DFT results

compound & symmetry & system & method & cell volume per atom [Å3/atom] & experiment \\
\hline
Ga2AlAs3 & P3m1 & - & PBEsol+D3(BJ) & 22.5 & - \\
tetragonal nickel oxide (NiO) & P4$_2$/mmc, No. 131 & -1% uniaxial strain along [100] & DFT-PBEsol & 9.5 & unstrained NiO (Fm-3m): volume = 9.08 Å³/atom (diffraction) \\
orthorhombic intermetallic MgGdSn & Pnma, No. 62 & - & PBE+U & 26.1 & - \\
Ga1 Ge1 In1 Se4 & I$\bar{4}$m2 & - & DFT-PBEsol & 22.8 & - \\
alpha-WO$_3$ & P4/nmm, No. 129 & - & DFT-PBE & 14.1 & volume = 13.83 Å³/atom (diffraction) \\
orthorhombic strontium zirconium tin oxide (Sr$_2$ZrSnO$_6$) & Pmm2, No. 25 & - & SevenNet-l3i5 (machine-learned potential) & 14.4 & - \\
Al3P2As & Imm2 & - & DFT (LDA) & 20.8 & - \\
cubic intermetallic LiPd$_2$Mg & Fm$\bar{3}$m, No. 225 & - & DFT-PBE & 14.8 & - \\
monoclinic scandium gallium indium nitride (ScGa$_2$In$_3$N$_6$) & C2/m, No. 12 & - & MACE-MPA-0 (machine-learned potential) & 11.7 & - \\
B2 RuSc & Pm$\bar{3}$m, No. 221 & +0.75% biaxial strain in the (001) plane & DFT-PBE & 16.7 & unstrained RuSc (Pm-3m): volume = 16.43 Å³/atom (diffraction) \\
C15 Mo$_2$Zr & Fd$\bar{3}$m, No. 227 & - & vdW-DF-cx & 17.9 & volume = 18.20 Å³/atom (diffraction) \\
MgAg2SiS4 & I-4 & - & DFT-PBEsol & 21.1 & - \\
FeNiP & Pm & - & PET-OMat-S (machine-learned potential) & 11.0 & - \\
SrCaTiSnO6 & Pmmm & - & DFT-PBEsol & 12.4 & - \\
orthorhombic intermetallic V$_3$Mn & Cmmm, No. 65 & -1.2% uniaxial strain along [001] & PET-OMAD-S (machine-learned potential) & 12.1 & - \\
orthorhombic ordered Sn$_{0.5}$Ge$_{0.5}$O & Cmc2$_1$, No. 36 & - & DFT (LDA) & 15.2 & - \\
FePtNi6 & P4/mmm & - & MACE-MPA-0 (machine-learned potential) & 11.7 & - \\
cubic manganese telluride (MnTe$_2$) & Pa$\bar{3}$, No. 205 & - & PET-OMat-S (machine-learned potential) & 21.4 & volume = 27.89 Å³/atom (diffraction) \\
A15 AuTa$_3$ & - & - & DFT-PBEsol & 17.3 & volume = 17.78 Å³/atom (diffraction) \\
tetragonal ordered Al$_{0.5}$Ga$_{0.5}$P & P$\bar{4}$m2, No. 115 & - & DFT-PBE & 20.9 & - \\
cubic CSi$_7$ & P$\bar{4}$3m, No. 215 & - & DFT-r2SCAN & 17.3 & - \\
rhombohedral intermetallic Au$_5$Sn & R32, No. 155 & +1.6% biaxial strain in the (10-10) plane & DFT (LDA) & 17.6 & unstrained Au5Sn (R32): volume = 17.88 Å³/atom (diffraction) \\
trigonal gallium aluminum phosphide (Ga$_2$AlP$_3$) & P3m1, No. 156 & - & MACE-MPA-0+D3(BJ) (machine-learned potential) & 20.2 & - \\
rhombohedral ordered In$_{1.5}$Al$_{0.5}$O$_3$ & R3, No. 146 & - & DFT (LDA) & 11.3 & - \\
hexagonal Rb$_4$PCl & P$\bar{6}$m2, No. 187 & - & DFT-PBE & 39.0 & - \\
orthorhombic HfWSi$_2$O$_8$ & Imm2, No. 44 & - & DFT-PBEsol & 9.8 & - \\
tetragonal WSi2 & I4/mmm & -0.75% uniaxial strain along [100] & PET-OMAD-S (machine-learned potential) & 13.3 & unstrained WSi2 (I4/mmm): volume = 13.48 Å³/atom (diffraction) \\
Ge3SSe2 & Immm & - & DFT-PBEsol & 20.7 & - \\
orthorhombic titanium tungsten niobium carbide (TiW$_2$NbC$_4$) & Pmm2, No. 25 & - & WC & 10.7 & - \\
rhombohedral strontium mercury fluoride (SrHgF$_3$) & R3c, No. 161 & - & DFT-PBEsol & 18.8 & - \\
tetragonal barium tantalum hafnium oxide (Ba$_3$TaHf$_2$O$_9$) & P4/mmm, No. 123 & - & DFT-r2SCAN & 14.3 & - \\
rhombohedral HAsTe$_3$ & R$\bar{3}$, No. 148 & at 2 GPa & PBE+D3(BJ) & 21.9 & - \\